Experiment gives PdFe3 (Pm-3m) a volume of 13.91 Å³/atom (diffraction). We ran revPBE on L12-ordered PdFe₃ and found that its volume is 13.3 Å³/atom.

When TaNb5Sb6 (space group Cm) is calculated with DFT (LDA), the enthalpy of formation is -0.19 eV per atom.

When Ga₄P₃N (space group Amm2, No. 38) is calculated with DFT (LDA), the ρ is 4.625 g/cm³, the ⟨dNN⟩ is 2.146 Å, the unit-cell parameter a is 3.654 Å, the lattice parameter b is 7.338 Å, the c-axis length is 10.33 Å and the mean N-site bond distance (CN = 4) is 2.070 Å.

We ran DFT-PBE on W2Fe21C6 (space group Fm-3m) and found that its volume is 9.9 Å³/atom.